Calculated properties

crystal  symmetry  case  theory  calculated smallest direct gap [eV]  expt.
tetragonal ordered PbS0.5Se0.5  P4/nmm, no. 129  -0.75% biaxial strain parallel to (001)  DFT (r2SCAN)  0.592  unstrained PbS0.5Se0.5 (alloy, Fm-3m): band gap 0.33 eV (300 K)
wurtzite GaAs  P63mc  -  DFT (LDA)  0.458  GaAs (sphalerite, F-43m): band gap 1.43 eV (at Γ)
rhombohedral YLiSe2  R-3m, no. 166  -  hybrid DFT (HSE06)  3.582  -
ZrHf2S6  -  2D sheet, biaxial in-plane strain ε = -0.75%  HSEsol  1.915  -